First-principles data

formula  space group  case  functional  remark  result  measured
tetragonal BeZn4Se5  I-4, no. 82  on the lattice of BeCd4Se5  PBEsol  -  hole mass (harmonic mean over directions) 0.220 m_e  -
monteponite (cadmium(II) oxide)  -  -  LDA  -  volume 12.6 Å³ per atom  volume 12.95 Å³/atom (diffraction)
orthorhombic Rb3NbSe2Te2  Fmm2, no. 42  -  HSE06  -  density 3.844 g/cm³; mean distance to the nearest neighbour 2.859 Å; lattice constant a 11.12 Å; lattice constant b 13.24 Å; lattice constant c 8.942 Å; mean distance from the Rb site to its 6 nearest neighbours 3.688 Å  -
Sc2Ir3PdSi4  P-4m2  -  PBEsol+U  -  density of states within about 0.2 eV of the Fermi level 0.410 states/eV per atom  -
V5CrRu4  P4/mmm  -  r2SCAN+rVV10  -  energy of formation -0.28 eV per atom  -
orthorhombic MgZnO2  Pmn2_1, no. 31  -  PBEsol  -  volume 11.9 Å³ per atom  -
tetragonal SrLaRu2Ge2  P4mm, no. 99  -  HISS  -  density of states within about 0.2 eV of the Fermi level 0.541 states/eV per atom; shear modulus (Hill average) 38.13 GPa; Young's modulus (Hill average) 91.47 GPa; elastic constant C11 180.3 GPa; elastic constant C12 53.40 GPa; elastic constant C13 29.37 GPa  -
CS2  P42/mnm  at 1.5 GPa  optB88-vdW  doubtful  hole mass (harmonic mean over directions) 0.807 m_e  -
tetragonal Ni5PbAs  P4/mmm, no. 123  -  PET-OMat-S (machine-learned potential)  -  elastic constant C44 54.74 GPa; Poisson's ratio (Hill average) 0.353; longitudinal speed of sound in a polycrystal 4.576 km/s; transverse speed of sound in a polycrystal 2.183 km/s; elastic Debye temperature 306.3 K  -
rhombohedral InGa3Al3As7  R3m, no. 160  -  PBEsol  -  elastic constant C33 136.7 GPa; elastic constant C44 33.65 GPa; Poisson's ratio (Hill average) 0.262; Vickers hardness (empirical estimate) 5.792 GPa; longitudinal speed of sound in a polycrystal 5.037 km/s; transverse speed of sound in a polycrystal 2.859 km/s  -
CoAg2Cu2  I4/mmm  +2% biaxial strain in the (001) plane, other dimensions held  HSE06  -  density of states within about 0.2 eV of the Fermi level 0.238 states/eV per atom; spin polarisation near the Fermi level -6.24 %; largest spin moment on one atom 1.902 μB  -
tetragonal FeCo2Sn  P4/mmm, no. 123  -0.8% biaxial strain in the (001) plane  LDA  -  net moment 1.25 μB per atom  FeCo2Sn (Fm-3m): saturation moment per atom 1.295 μB (film, 5 K, magnetometry)
trigonal Na2BeGeAs2  P3m1, no. 156  -  PBEsol  -  elastic constant C33 53.73 GPa; elastic constant C44 8.10 GPa; median energy of the optical transitions 3.120 eV; Poisson's ratio (Hill average) 0.275  -
rhombohedral BaSrRhGe  R3m, no. 160  -3% biaxial strain in the (0001) plane, other dimensions held  r2SCAN  -  mean distance to the nearest neighbour 2.844 Å; shortest distance from Ge to its first shell of neighbours 2.434 Å; longest distance from Ge to its first shell of neighbours 2.434 Å  -
C54 titanium digermanide  -  -1.5% uniaxial strain along [010]  r2SCAN  -  lattice constant a 5.044 Å; lattice constant b 8.493 Å; lattice constant c 8.759 Å; density 6.838 g/cm³; mean distance to the nearest neighbour 2.621 Å; shortest distance from Ge to its first shell of neighbours 2.621 Å  TiGe2 (Fddd): a = 8.611, b = 5.031, c = 8.789 Å (powder XRD, on the paper's own axes); unstrained TiGe2 (TiSi2 type, Fddd): density 6.69 g/cm³ (X-ray)
tetragonal CoPd2PtNi4  P4/mmm, no. 123  -  PBEsol  -  elastic constant C11 315.1 GPa; elastic constant C12 180.9 GPa; elastic constant C13 188.0 GPa; elastic constant C33 292.2 GPa; elastic constant C44 131.9 GPa; Poisson's ratio (Hill average) 0.315  -
hexagonal Co2Al5  P6_3/mmc, no. 194  -  r2SCAN  -  density of states within about 0.4 eV of the Fermi level 0.255 states/eV per atom  -
monoclinic Ba2CuAuAs2  C2/m, no. 12  +2.25% shear strain between [010] and [100]  r2SCAN-L  -  calculated band gap 0.00 eV  -
tetragonal ZnLuAlTe4  I-4, no. 82  -  PBEsol  -  hole mass (harmonic mean over directions) 1.501 m_e; shear modulus (Hill average) 7.48 GPa; Young's modulus (Hill average) 20.44 GPa; elastic constant C11 37.46 GPa; elastic constant C12 16.51 GPa  -
Mg2ZrTiO6  R3  -1.2% biaxial strain in the (11-20) plane  GW (G₀W₀@PBEsol)  -  calculated smallest direct gap 5.850 eV  -
trigonal Ga5B3N7P  P3m1, no. 156  -  HISS  -  calculated band gap 0.00 eV  -
hexagonal Co3Pd  P-6m2, no. 187  no spin  WC  -  density of states within about 0.2 eV of the Fermi level 3.091 states/eV per atom; mean Fermi velocity 1.593 10⁵ m/s; energy relative to the ferromagnetic start 296.0 meV per Co atom  -
tetragonal PbGeTe6  P4/mmm, no. 123  +2.4% biaxial strain in the (110) plane, other dimensions held  TM  -  density of states within about 0.2 eV of the Fermi level 0.412 states/eV per atom  -
tetragonal MnAuZn6  P4/mmm, no. 123  spins ferromagnetic  MS0  -  density of states within about 0.4 eV of the Fermi level 0.294 states/eV per atom; spin polarisation near the Fermi level -22.86 %; largest spin moment on one atom 3.445 μB  -
Cd4ZnSeTe4  R3m  -  r2SCANh  -  calculated smallest direct gap 1.395 eV  -
orthorhombic La4NiO8  Cmmm, no. 65  +1% uniaxial strain along [001]  r2SCAN  -  volume 13.8 Å³ per atom  -
trigonal CsLiGeF6  P312, no. 149  -  PBEsol  doubtful  hole mass (harmonic mean over directions) 3.316 m_e  -
In5GaN3As3  P3m1  -  SCAN  -  density of states within about 0.4 eV of the Fermi level 0.286 states/eV per atom  -
cubic BaSrLuFeO6  F-43m, no. 216  -  r2SCAN  -  volume 13.1 Å³ per atom  -
orthorhombic MnAl2Ge  Cmcm, no. 63  -  r2SCAN  -  net moment 0.20 μB per atom  -
monoclinic CuNbO3  C2/m, no. 12  +3% uniaxial strain along [100]  HSE06  -  volume 14.2 Å³ per atom  unstrained CuNbO3 (C2/m): volume 13.54 Å³/atom (diffraction)
orthorhombic LiZr4In  Cmmm, no. 65  -  HSE12s+SOC  -  calculated band gap 0.00 eV  -